Al2Ga5P3Sb4 [R3m]
functional: MACE-MPA-0 (machine-learned potential)
shear modulus (Hill average): 28.84 GPa
Young's modulus (Hill average): 74.43 GPa
elastic constant C11: 101.5 GPa
elastic constant C12: 39.46 GPa
elastic constant C13: 33.44 GPa
elastic constant C33: 117.8 GPa

CoGe2 [C2/m], +3% biaxial strain in the (001) plane, other dimensions held
functional: DFT (r2SCAN)
mean distance to the nearest neighbour: 2.445 Å
shortest distance from Co to its first shell of neighbours: 2.403 Å
longest distance from Co to its first shell of neighbours: 2.623 Å

Ag4AuBi2CuTe8 [I-4m2]
functional: DFT (r2SCAN)
formation energy: 0.02 eV/atom

C3Cr2Hf2 [R3m], under biaxial strain of +2% in the (10-10) plane
functional: SCAN
remark: doubtful: the average over energy may be far from the value at the Fermi level itself, and can even change the other way
density of states within about 0.2 eV of the Fermi level: 0.264 states/eV per atom

Sc2RuAlO6 [R-3]
functional: WC
net magnetic moment: 0.10 μB/atom

TaPt2Pd [Pmmn], +1.6% biaxial strain in the (001) plane, other dimensions held
functional: DFT (PBEsol)
density of states within about 0.2 eV of the Fermi level: 0.456 states/eV per atom
energy relative to the unstrained cell: 14.60 meV/atom
mean in-plane stress, positive in tension: 9.242 GPa

MnO8PbSb2 [Cmmm]
functional: optB88-vdW
density of states within about 0.4 eV of the Fermi level: 0.175 states/eV per atom
spin polarisation near the Fermi level: 15.52 %
largest spin moment on one atom: 3.399 μB

AlBi2IS4 [C2/m], under biaxial strain of +1% in the (001) plane
functional: DFT (r2SCAN)
onset of strong absorption (10 per μm): 2.622 eV
reflectance at 589 nm: 31.03 %
refractive index at 589 nm: 3.514
extinction coefficient at 589 nm: 0.072
refractive index at 193 nm: 1.381
extinction coefficient at 193 nm: 1.360

Ca3CuPd [P21/m]
functional: DFT (PBEsol)
density of states within about 0.2 eV of the Fermi level: 0.465 states/eV per atom

AlPd3 [Pm-3m], at the lattice parameters of Pd3Sn
functional: BEEF-vdW
calculated band gap: 0.00 eV

monoclinic Cu2SiS3 [Cc], -1.5% biaxial strain in the (001) plane
functional: hybrid DFT (HSE06)
calculated smallest direct gap: 2.487 eV
hole mass (harmonic mean over directions): 0.706 m_e
energy relative to the unstrained cell: 4.087 meV/atom
mean in-plane stress, positive in tension: -2.478 GPa
experiment: unstrained Cu2SiS3 (Cc): band gap 2.56 eV (powder)

CH7P7O4 [Pc]
functional: DFT (r2SCAN)
hole mass (harmonic mean over directions): 1.515 m_e

Ne [Fm-3m]
functional: HLE17
remark: doubtful: the result may owe much to the strain of another method's geometry
calculated band gap: 14.81 eV
experiment: Ne (Fm-3m): band gap 21.58 eV (at an unstated temperature, by optical transmission, on a film)

C4H8CuN2O4 [P21/c], pressurized to 2 GPa
functional: HSE06+D3
largest spin moment on one atom: 0.709 μB

PtTl2F6 [P-3m1], -1.5% uniaxial strain along [1-100]
functional: DFT (r2SCAN)
reflectance at 589 nm: 12.48 %
refractive index at 589 nm: 2.092
extinction coefficient at 589 nm: 0.000
refractive index at 193 nm: 2.350
extinction coefficient at 193 nm: 0.933

Ga4In3N7 [R3m]
functional: hybrid DFT (HSE06)
bulk modulus: 168 GPa

NbReSTe3 [P3m1]
functional: LDA (VWN)
density of states within about 0.2 eV of the Fermi level: 0.977 states/eV per atom

BaF6Os [R-3m], pressurized to 10 GPa
functional: DFT-LDA
net magnetic moment: 0.25 μB/atom

MnRuV4 [P4/mmm]
functional: DFT (PBEsol)
volume: 12.5 Å³/atom

C5Si4W [R3m]
functional: MACE-MPA-0 (machine-learned potential)
shear modulus (Hill average): 130.3 GPa
Young's modulus (Hill average): 323.5 GPa
elastic constant C11: 389.2 GPa
elastic constant C12: 114.7 GPa
elastic constant C13: 103.5 GPa
elastic constant C33: 453.0 GPa

tetragonal zircon BiO4V [I41/amd], (100)-plane biaxial strain: +1.6%, cell clamped out of plane
functional: hybrid DFT (HSE06)
calculated smallest direct gap: 4.014 eV
energy relative to the unstrained cell: 6.824 meV/atom
mean in-plane stress, positive in tension: 4.552 GPa

AuPd2Tl [P42/mmc], pressurized to 2 GPa
functional: MACE-MPA-0 (machine-learned potential)
volume: 17.6 Å³/atom

BiIrTi6 [Pm-3], pressurized to 6 GPa
functional: PBEsol+SOC
volume: 15.8 Å³/atom

Al5As3PSb [Imm2]
functional: PET-OMAD-S (machine-learned potential)
formation energy: -0.37 eV/atom

F6InRu [R-3m]
functional: DFT-LDA
remark: not the ground state; doubtful
elastic constant C11: 32.57 GPa
elastic constant C12: 78.22 GPa
elastic constant C13: 48.31 GPa
elastic constant C33: 197.6 GPa
elastic constant C44: -2.59 GPa

Hf6TaZr [Amm2]
functional: hybrid DFT (HSE06)
calculated band gap: 0.00 eV

Li7Sn [P-1], on the lattice of Li7Al
functional: DFT (PBEsol)
bulk modulus: 22 GPa

MnAg6Pt2 [Immm], spins alternating (001) planes
functional: DFT (r2SCAN)
net magnetic moment: 0.00 μB/atom

Br5Ga2IK2 [P1]
functional: DFT (r2SCAN)
lowest optical phonon at the zone centre (negative if imaginary): 31.75 cm⁻¹
mean electronic relative permittivity: 3.845
long-wavelength refractive index (mean over directions): 1.961

CuOPd3 [Pm-3m]
functional: PET-OMat-S (machine-learned potential)
longitudinal speed of sound in a polycrystal: 4.279 km/s
transverse speed of sound in a polycrystal: 1.719 km/s
elastic Debye temperature: 239.3 K

Mg3Pt3Al2 [Immm], on the lattice of Mg3Pt3Zn2
functional: DFT (r2SCAN)
density of states within about 0.2 eV of the Fermi level: 0.338 states/eV per atom

PtSe2 [Pnnm]
functional: hybrid DFT (HSE06)
calculated band gap: 0.00 eV
experiment: PtSe2 (1T, P-3m1): band gap 0.62 eV (film, bilayer, scanning tunneling spectroscopy)